DFT results

* quartz-type germanium oxide, at 4.5 GPa: PET-OMat-S (machine-learned potential) volume 12.9 Å³/atom; vs experimental value: GeO2 (P3121) at ambient pressure: volume 13.54 Å³/atom (298 K, diffraction)
* rhombohedral yttrium orthoaluminate (YAlO<sub>3</sub>) in R3m, No. 160: SevenNet-0+D3(BJ) (machine-learned potential) volume 12.6 Å³/atom; vs experimental value: YAlO3 (P63/mmc): volume 12.34 Å³/atom (diffraction)
* tetragonal CrSm<sub>2</sub>B<sub>2</sub> in P4<sub>2</sub>/mnm, No. 136: PBE volume 17.7 Å³/atom
* Hg4ZnSe5 in R3m: PBEsol volume 27.6 Å³/atom
* hexagonal TiWS<sub>2</sub>Se<sub>2</sub> in P-6m2, No. 187: PBE+D3(BJ) volume 19.1 Å³/atom
* orthorhombic ordered Hf<sub>0.25</sub>Zr<sub>0.5</sub>Ti<sub>0.25</sub>N in Pmm2, No. 25, ordered Pmm2 structure with 46% unlike-atom pairs: SevenNet-l3i5 (machine-learned potential) volume 11.5 Å³/atom
* tetragonal ThSbTe in P4/nmm, No. 129, (100) biaxial strain, ε = +1%: SevenNet-0 (machine-learned potential) volume 30.4 Å³/atom
* trigonal ordered Sn<sub>0.25</sub>Ge<sub>0.25</sub>Si<sub>0.5</sub>O<sub>2</sub> in P3, No. 143: PBEsol volume 18.1 Å³/atom
* monoclinic GaInTe<sub>3</sub> in Cm, No. 8: PET-MAD-S 1.6 (machine-learned potential) (remark: doubtful: it relaxed to a cell whose proportions differ from the given one's by over 8%) volume 32.5 Å³/atom
* wolframite-type iron(II) tungstate, ISPIN = 1: PBEsol volume 9.8 Å³/atom; vs experimental value: FeWO4 (P2/c): volume 11.26 Å³/atom (diffraction)
* Ga2AsCl in P-6m2: LDA volume 27.4 Å³/atom
* orthorhombic Ta<sub>7</sub>HfN<sub>8</sub> in Cmmm, No. 65: r2SCAN volume 10.8 Å³/atom
* rhombohedral SnSi<sub>6</sub>Ge<sub>7</sub> in R3, No. 146, (0001) biaxial strain, ε = +0.8%: GFN1-xTB (tight binding) volume 23.9 Å³/atom
* trigonal BePb<sub>2</sub>S<sub>2</sub>Se in P3m1, No. 156: PET-OMAD-S (machine-learned potential) volume 21.9 Å³/atom
* orthorhombic NbTaCN in Pmm2, No. 25, -2% axial strain in the [010] direction: PET-OMat-S (machine-learned potential) volume 11.2 Å³/atom
* tetragonal MnKNaF<sub>4</sub> in I4mm, No. 107: PET-OMat-S (machine-learned potential) volume 16.2 Å³/atom
* cubic GaAg<sub>2</sub>Tb in Fm-3m, No. 225, -1.6% axial strain in the [001] direction: PET-OMat-S (machine-learned potential) volume 20.0 Å³/atom
* NaCl-type strontium selenide: r2SCAN volume 30.9 Å³/atom; vs experimental value: volume 30.23 Å³/atom (diffraction)
* InF3 in Pm-3m, -1.2% biaxial strain in the (001) plane: LDA volume 17.0 Å³/atom; vs experimental value: unstrained InF3 (R-3c): volume 15.19 Å³/atom (diffraction)
* hexagonal ordered InGa<sub>0.5</sub>Al<sub>0.5</sub>S<sub>3</sub> in P-6m2, No. 187, at 0.5 GPa: PBE volume 21.4 Å³/atom
* trigonal In<sub>2</sub>NP in P3m1, No. 156: SevenNet-l3i5 (machine-learned potential) volume 20.6 Å³/atom
* cubic SnAu<sub>2</sub>Ag in F-43m, No. 216: SCAN volume 18.7 Å³/atom
* LiInBr4 in Cmmm: PBE+D3(BJ) volume 27.4 Å³/atom
* VNb2TaO8 in P2/m, -1% uniaxial strain along [100]: MACE-MPA-0 (machine-learned potential) volume 12.1 Å³/atom
* rhombohedral InYSc<sub>2</sub>O<sub>6</sub> in R3, No. 146, (0001) biaxial strain, ε = +0.5%: LDA volume 12.1 Å³/atom
* 14H-silicon carbide: r2SCAN volume 10.3 Å³/atom; vs experimental value: volume 10.35 Å³/atom (diffraction)
* rock-salt gadolinium mononitride, (001) biaxial strain, ε = -1.5%: PBEsol volume 14.6 Å³/atom; vs experimental value: unstrained GdN (Fm-3m): volume 15.62 Å³/atom (diffraction)
* WSSe in R3m, +0.75% biaxial strain in the (0001) plane: SevenNet-l3i5+D3(BJ) (machine-learned potential) volume 18.4 Å³/atom
* tetragonal In<sub>2</sub>Zn in I4/mcm, No. 140, +2.4% axial strain in the [001] direction: PBE volume 23.2 Å³/atom
* GeBi2Te4 in R3m, +1.5% biaxial strain in the (0001) plane: optB88-vdW volume 35.2 Å³/atom; vs experimental value: unstrained GeBi2Te4 (R-3m): volume 29.61 Å³/atom (diffraction)
* delta-tungsten mononitride in P-6m2, No. 187, +3.6% axial strain in the [1-100] direction: PET-MAD-S 1.6 (machine-learned potential) volume 10.3 Å³/atom; vs experimental value: unstrained WN (P-6m2): volume 10.23 Å³/atom (diffraction)
* orthorhombic Mg<sub>2</sub>Ca<sub>2</sub>OF<sub>6</sub> in Pmmn, No. 59, (001) biaxial strain, ε = +2%: MACE-MPA-0 (machine-learned potential) volume 13.4 Å³/atom